We ran DFT (r2SCAN) on BGaIn₂NP₃ (P1) and found that its mh* (harmonic average over directions) is 0.182 m₀, its shear modulus (VRH average) is 59.50 GPa, its isotropic Young's modulus in the Voigt–Reuss–Hill (VRH) scheme is 150.0 GPa, its ΔE_mix vs. Cm Ga₃BNP₃ and Cm In₃BNP₃ is -3.761 meV/atom, its Poisson's ratio νH in the Hill approximation is 0.261 and its longitudinal sound velocity vl (polycrystalline) is 6.103 km/s.
When SSeTeZn₃ (Cc) is calculated with DFT (r2SCAN), the mh* (harmonic average over directions) is 0.335 m₀ and the ΔE_mix vs. Cc Zn₃SSe₂ and Cc Zn₃STe₂ is 9.033 meV/atom.
When Cd₂Cs₂SnTe₄ (C2/m) is calculated with DFT-PBEsol, the mh* (harmonic average over directions) is 0.784 m₀, the shear modulus (VRH average) is 12.24 GPa, the isotropic Young's modulus in the Voigt–Reuss–Hill (VRH) scheme is 30.81 GPa, the Poisson's ratio νH in the Hill approximation is 0.259 and the longitudinal sound velocity vl (polycrystalline) is 2.589 km/s.
We ran DFT-PBEsol on NbO₁₆Sc₄Ta₃ (C2) and found that its mh* (harmonic average over directions) is 2.339 m₀, its median of the optical transition energies is 6.925 eV and its ΔE_mix vs. Pnc2 ScTaO₄ and Pnc2 ScNbO₄ is 0.436 meV/atom.
When BaSe₆Ta₂ (C2/m) is calculated with hybrid DFT (HSE06), the mh* (harmonic average over directions) is 0.414 m₀.
We ran vdW-DF3-opt1 on AlGaIn₂P₃Sb (Pm) and found that its mh* (harmonic average over directions) is 0.118 m₀ and its ΔE_mix vs. Amm2 In₃GaP₃Sb and Amm2 Al₃GaP₃Sb is 5.555 meV/atom.
We ran OFR2 on Ag₂AlS₄Tl (I4̄) (remark: doubtful) and found that its mh* (harmonic average over directions) is 0.494 m₀.
When a two-dimensional structure of ordered GaSe₀.₅S₀.₅ (Pm) (2-layer slab) is calculated with DFT (LDA), the mh* (harmonic average over directions) is 2.820 m₀.
When a two-dimensional structure of ordered HfS₁.₅Se₀.₅ (Pm) (2-layer slab) is calculated with optB88-vdW, the mh* (harmonic average over directions) is 0.235 m₀.
We ran DFT (LDA) on a two-dimensional structure of I₂Mg (R3̄m) (2-layer slab) and found that its mh* (harmonic average over directions) is 0.759 m₀.
When Ba₂MnOS₅U (I4mm) is calculated with SOGGA (remark: doubtful: the gap is so narrow that the bands may be inverted), the mh* (harmonic average over directions) is 1.832 m₀.
When CdO₆TeTi (P312) is calculated with DFT-PBEsol (remark: doubtful), the mh* (harmonic average over directions) is 1.946 m₀.
We ran DFT (r2SCAN) on Cd₃Mg₂S₃Se₂ (R3m) and found that its mh* (harmonic average over directions) is 0.439 m₀.
We ran vdW-DF3-opt1 on AlGaP2Te4Se4 (P1) (remark: doubtful: it relaxed to a cell whose proportions differ from the given one's by over 8%) and found that its mh* (harmonic average over directions) is 0.292 m₀.
We ran BLYP on Cd4HgS3Te2 (Cm) (remark: doubtful: the gap is so narrow that the bands may be inverted) and found that its mh* (harmonic average over directions) is 0.106 m₀.
When Pd2GeO6 (C2/m) is calculated with r²SCAN+D3(BJ), the mh* (harmonic average over directions) is 2.472 m₀.
We ran DFT-PBEsol on Al₃GeMn₃Si₂ (Fmm2) (remark: doubtful) and found that its mh* (harmonic average over directions) is 1.044 m₀.
We ran r²SCAN+D3(BJ) on BGa₃P₄ (Pmm2) and found that its mh* (harmonic average over directions) is 0.242 m₀.
When O₉PbSr₃Zr₂ (P3̄m1) is calculated with mBEEF, the mh* (harmonic average over directions) is 1.335 m₀.
When K2CuIrH6 (P-3m1) is calculated with hybrid DFT (HSE06) (remark: doubtful), the mh* (harmonic average over directions) is 1.655 m₀.
We ran LAK on BrClLi₄O (Cmcm) (remark: doubtful) and found that its mh* (harmonic average over directions) is 4.100 m₀.
When HfS₃SeZr (C2/m) is calculated with r²SCAN+rVV10, the mh* (harmonic average over directions) is 0.756 m₀.
When Be₃MgTe₄ (P4̄3m) is calculated with DFT (r2SCAN), the mh* (harmonic average over directions) is 0.352 m₀, the ω_max(Γ) of the simulation cell is 479.1 cm^-1 and the ΔE_mix vs. F4̄3m BeTe and F4̄3m MgTe is 67.34 meV/atom.
When As₂O₃ (C2) is calculated with BEEF-vdW, the mh* (harmonic average over directions) is 1.369 m₀.
We ran DFT (r2SCAN) on AlGa₃InP₄Sb (Pm) (remark: doubtful: the gap is so narrow that the bands may be inverted) and found that its mh* (harmonic average over directions) is 0.201 m₀.
When ScSiTe₃ (P3̄1m) is calculated with rev-vdW-DF2, the mh* (harmonic average over directions) is 0.275 m₀, the shear modulus (VRH average) is 17.43 GPa, the isotropic Young's modulus in the Voigt–Reuss–Hill (VRH) scheme is 42.83 GPa, the C11 is 75.35 GPa and the C12 is 17.80 GPa.
When AgScSeSrTe₂ (Cmc2₁) is calculated with DFT (r2SCAN), the mh* (harmonic average over directions) is 0.356 m₀, the median of the optical transition energies is 4.070 eV and the ΔE_mix vs. Cmcm SrScAgTe₃ and Cmcm SrScAgSe₃ is 13.01 meV/atom.
We ran rVV10 on a two-dimensional structure of SSb₂Te₂ (Pm) (number of layers: 1) and found that its mh* (harmonic average over directions) is 0.513 m₀.
When CdMg₂Se₂Te (Cmc2₁) is calculated with DFT-PBEsol, the mh* (harmonic average over directions) is 0.422 m₀, the shear modulus (VRH average) is 13.73 GPa, the isotropic Young's modulus in the Voigt–Reuss–Hill (VRH) scheme is 37.39 GPa, the Poisson's ratio νH in the Hill approximation is 0.362 and the longitudinal sound velocity vl (polycrystalline) is 3.847 km/s.
When Cd₂Hg₃S₃Se₃Zn (Cm) is calculated with DFT (r2SCAN), the mh* (harmonic average over directions) is 0.124 m₀ and the ΔE_mix vs. Cm Cd₂Hg₄S₃Se₃ and Cm Cd₂Zn₄S₃Se₃ is 12.59 meV/atom.
When MoNiO4 (C2/m) is measured, the ordered moment is 1.45 μB (for Ni, 1.5 K, neutron powder diffraction). We ran DFT-PBEsol on MoNiO₄ (Cmcm) and found that its mh* (harmonic average over directions) is 1.595 m₀, its shear modulus (VRH average) is 44.69 GPa, its isotropic Young's modulus in the Voigt–Reuss–Hill (VRH) scheme is 111.8 GPa, its maximum atom-resolved spin moment is 1.524 μB, its Poisson's ratio νH in the Hill approximation is 0.250 and its longitudinal sound velocity vl (polycrystalline) is 5.212 km/s.
We ran r²SCAN+D3(BJ)-ATM on ZrSnS4 (P21) and found that its mh* (harmonic average over directions) is 1.090 m₀.